Crystal; Symmetry; System; Method; Remark; Result; experiment
trigonal CrTmTeO6; P-31c, trigonal; -; r²SCAN+U; -; average volume per atom 11.9 A^3/atom; -
hexagonal BeYB; P63/mmc, hexagonal; -; r²SCAN; -; "site magnetic moment (max.) 0.09 μ_B; J_s 0.07 T; abs(P(E_F)) 34 %; E(lowest non-FM order) − E(FM) 22 meV per magnetic atom"; -
tetragonal SnHgTl2Te4; I-42m, tetragonal; -; r²SCAN+rVV10; -; "shear modulus μ 15 GPa; Young's modulus 37 GPa"; -
orthorhombic FeAsSe; Pmn21, orthorhombic; double counting: fixed, kelvin: 600; PBEsol+DMFT at 600 K with a fixed double counting; -; DMFT magnetic-ion character of the band-edge states (lesser of the two edge values, 0 if there is no gap or a broad band defines it) 0.0 %; -
orthorhombic Co3Y; Cmcm, orthorhombic; -; r²SCAN; the magnetic order is undecided; "site magnetic moment (max.) 1.87 μ_B; J_s 0.83 T; abs(P(E_F)) 54 %; E(lowest non-FM order) − E(FM) 2 meV per magnetic atom"; Co3Y (R-3m): ordered moment = 0.4 μB (single crystal, for Co, polarised neutron diffraction), saturation moment per atom = 0.3125 μB (polycrystal, 4.2 K, magnetisation isotherms to 10 T)
CrBe2C2; P63/mmc; -; r²SCAN; -; "site magnetic moment (max.) 1.09 μ_B; J_s 0.00 T; abs(P(E_F)) 0.0 %; E(lowest non-FM order) − E(FM) -37.8 meV per magnetic atom"; -
Li2Au2Si; Fdd2; -; r²SCAN; -; average volume per atom 18.8 A^3/atom; -
cubic Rh3CoC; Pm-3m, cubic; -; r²SCAN; -; "calculated density 9.90 g cm⁻³; cohesive energy E_c 5.51 eV per atom; Fermi-level density of states 0.847 per eV per atom"; -
VMoO5; P4/n; -; constrained RPA (on PBEsol's bands without spin); -; "partially screened Coulomb interaction U of the frontier d bands (cRPA) 1.3 eV; cRPA U/W ratio of the frontier d bands 1.71; energy needed to transfer an electron from one ion to another, normalized by its orbitals' broadening from hopping 1.59"; -
trigonal TiLi2S2; P-3m1, trigonal; -; r²SCAN; -; average volume per atom 15.7 A^3/atom; -
cubic NiU; Fd-3m, cubic; -; the learned potential PET-OMATPES, at its own relaxed structure and not DFT's; -; "volume after relaxation with a machine-learning potential only 15.50 A^3/atom; formation energy after relaxation with a machine-learned potential only -0.204 eV per atom; energy relative to competing phases after MLIP-only relaxation -24 meV/atom"; -
MnFeAs; P4/nmm; -; GGA-PBE; -; "calculated density 7.63 g cm⁻³; decomposition energy ΔE_d (compound minus competing phases) 20 meV/atom; cohesive energy E_c 4.09 eV per atom; Fermi-level density of states 0.35 per eV per atom"; -
monoclinic PdFeF6; C2/c, monoclinic; -; r²SCAN+U; -; "site magnetic moment (max.) 4.01 μ_B; J_s 0.00 T; E(lowest non-FM order) − E(FM) -18 meV per magnetic atom"; -
SrI2; P-3m1; -; vdW-DF3-opt2; -; magnetic moment 0.00 μB/atom; -
orthorhombic Zn2NiCa5; Fmmm, orthorhombic; -; r²SCAN; -; "calculated density 2.91 g cm⁻³; decomposition energy ΔE_d (compound minus competing phases) 12 meV/atom; cohesive energy E_c 2.39 eV per atom; Fermi-level density of states 0.80 per eV per atom"; -
tetragonal GaPt2USi; P4/nmm, tetragonal; -; r²SCAN; -; "calculated density 13.27 g cm⁻³; decomposition energy ΔE_d (compound minus competing phases) 30 meV/atom; cohesive energy E_c 5.74 eV per atom; Fermi-level density of states 0.58 per eV per atom"; -